DFT results

According to mBEEF, Cu substituting for Ir in TiIrCoAl (P4mm) (1 in 8) has a density of electronic states g(E) within roughly 0.4 eV on either side of the Fermi level of 0.635 states/eV per atom.

At the DFT-HSE06 level, a neutral Ag monovacancy (site 7 of 7) in Ag14GaGe (Amm2) (32 atoms per supercell, pure elements as reference) (remark: doubtful: it includes the strain energy of another functional's geometry) shows a formation energy of 0.72 eV.

According to PET-OMat-S (machine-learned potential), Hf3RuPd2 (P4/mmm) has a second-order elastic constant C44 of 45.56 GPa, a Voigt-Reuss-Hill Poisson ratio ν_VRH of 0.374, a longitudinal sound velocity v_l (polycrystalline) of 4.072 km/s, a polycrystalline transverse sound velocity of 1.828 km/s and a Debye temperature from elastic wave velocities of 234.5 K.

At the PET-OMat-S (machine-learned potential) level, La3Pt2AuIn3 (P-62m) shows a volume of 24.9 Å³ per atom.

According to DFT-r2SCAN, Zn3CdAs4O14 (P1) has an orientationally averaged effective hole mass (harmonic average) of 1.598 m_e.

At the SOGGA11 level, a neutral Pt monovacancy in ZrPtGa2 (Pnma) (32 atoms per supercell, pure elements as reference) (remark: doubtful: it includes the strain energy of another functional's geometry) shows a formation energy of 2.15 eV.

At the DFT (LDA) level, Fe6Co3Pt4Ni3 (Cmmm) shows a density of electronic states g(E) within roughly 0.4 eV on either side of the Fermi level of 0.966 states/eV per atom, a spin polarisation in the vicinity of the Fermi level of -43.56 % and a maximum site-projected spin moment of 2.774 μB.

At the DFT-PBEsol level, a neutral Ga monovacancy (site 1 of 6) in Ga6P3As2Sb (Pmm2) (24-atom supercell) (remark: doubtful) shows a net magnetic moment of the simulation cell (spin only) of 0.238 μB and a maximum site-projected spin moment of 0.039 μB.

At the DFT-r2SCAN level, a (100)-oriented surface of UAsS (I4/mmm) (7.6 Å thick film) shows a magnetization M of 0.77 μB/atom.

According to EV93, BeTlSbCl6 (P3) has an ε_∞ (isotropic average) of 3.262, an orientationally averaged refractive index in the long-wavelength limit of 1.806 and a refractive index difference n_e − n_o of -0.108.

At the DFT-HSE06 level, a Co substitutional on Fe in a sheet of YFeF6 (dopant: Co, 16.7%) shows an E_vac − E_VBM of 10.29 eV.

At the DFT (LDA) level, SiGeS4 (I41/a) (remark: doubtful: it includes the strain energy of another functional's geometry) shows a ΔE_f of -0.54 eV per atom.

According to BEEF-vdW, Ti8MnFe5Pd2 (I4/mmm) has a density of electronic states g(E) within roughly 0.4 eV on either side of the Fermi level of 0.790 states/eV per atom, a spin polarisation in the vicinity of the Fermi level of 7.64 % and a maximum site-projected spin moment of 0.368 μB.

At the HSE06+D3(BJ) level, an In substitutional on Sn in TiSnSe4 (P-1) (on 1 of 4 sublattice sites) shows a density of electronic states g(E) within roughly 0.4 eV on either side of the Fermi level of 0.274 states/eV per atom.

At the vdW-DF-C09 level, neutral O in an interstitial position in MnNi6Zn (P-6m2) (24 atoms per supercell, pure elements as reference) (remark: doubtful: it includes the strain energy of another functional's geometry) shows a formation energy of -0.44 eV.

According to DFT-PBEsol, a Ta substitutional on Y (3-fold site) in Y5Ir2Ga (Fmmm) (on 1 of 20 sublattice sites) has a density of electronic states g(E) within roughly 0.4 eV on either side of the Fermi level of 0.930 states/eV per atom.

At the r2SCAN+rVV10 level, an In substitutional on Ga in MnCu2Ga (P4/mmm) (on 1 of 8 sublattice sites) shows a substitutional energy of 0.72 eV.

At the DFT-PBEsol level, MnPd2Ga (I4/mmm) shows a density of electronic states g(E) within roughly 0.2 eV on either side of the Fermi level of 0.329 states/eV per atom, a Fermi velocity averaged over the Fermi surface of 5.594 10⁵ m/s, a spin polarisation in the vicinity of the Fermi level of -10.27 %, a G_Hill of 59.99 GPa, a Young's modulus (Voigt–Reuss–Hill average) of 161.0 GPa and a second-order elastic constant C11 of 210.7 GPa.

According to BEEF-vdW, a neutral Ni monovacancy in CaNi3Al2 (P6/mmm) (36 atoms per supercell, pure elements as reference) (remark: doubtful: it includes the strain energy of another functional's geometry) has a formation energy of 1.56 eV.

According to vdW-DF, an isolated sheet of TiMnSe4 (C2/m) (number of layers: 2) has a work function φ of 5.45 eV.

According to DFT (LDA), a (001)-oriented surface of Mg3PdAu (Cmcm) (9.4 Å thick film) has a density of electronic states g(E) within roughly 0.2 eV on either side of the Fermi level of 0.409 states/eV per atom.

According to DFT-HSE06, a neutral La vacancy (next to 4 As and 2 Se) in La4As3Se (P2/c) (32-atom cell) has a density of electronic states g(E) within roughly 0.4 eV on either side of the Fermi level of 0.132 states/eV per atom.

At the DFT-PBEsol level, the (100) surface of BeZnGe2As4 (I-4) (13.8 Å film) shows a calculated minimum direct band gap of 0.850 eV.

At the DFT-r2SCAN level, a Te substitutional on S (site 2 of 3) in silver tetrathiophosphate (Pmn2_1) (on 1 of 16 sublattice sites) shows an a of 7.685 Å, a b of 6.909 Å, a c lattice constant of 6.572 Å, an average distance from the dopant site to its nearest neighbor of 2.449 Å and a change in average atomic volume of 1.747 %.

According to DFT-HSE06, potassium cuprate(III) (Cmcm) has an a of 4.489 Å, a b of 11.65 Å, a c lattice constant of 5.378 Å, a volumetric mass density of 3.180 g/cm³, a mean NN distance of 2.026 Å and a shortest nearest-neighbor distance of 1.810 Å. In experiments on it, a = 4.37, b = 11.75, c = 5.42 Å (diffraction, on the paper's own axes).

According to DFT-PBEsol, LaRu2B2 (Fddd) has a bulk modulus K of 182 GPa.

At the DFT-r2SCAN level, lithium cesium molybdate (P6_3) shows a volume of 19.3 Å³ per atom.

According to BEEF-vdW, a neutral Pt monovacancy (next to 3 Ge, 4 Pt and 2 Si) in Pt6Ge3Si (C2/m) (30 atoms per supercell, pure elements as reference) (remark: doubtful: it includes the strain energy of another functional's geometry) has a formation energy of 0.63 eV.

According to BEEF-vdW, LaRuCoB2 (I-4m2) (remark: doubtful: it includes the strain energy of another functional's geometry) has a ΔE_f of -0.44 eV per atom.

At the r2SCAN-L level, a neutral Au-on-In antisite (site 1 of 3) in Au4In3Sn2Sb (P3m1) (30-atom cell) shows a density of electronic states g(E) within roughly 0.4 eV on either side of the Fermi level of 0.394 states/eV per atom.

At the DFT-PBEsol level, a C substitutional on N (next to 4 Al) in Ga4Al3N3P4 (Cm) (on 1 of 9 sublattice sites) shows a substitutional energy of 2.24 eV.

At the WC level, the (110) surface of PdNiSb (F-43m) (6.2 Å film) (remark: doubtful: it includes the strain energy of another functional's geometry) shows a γ_surf of 1.34 J/m².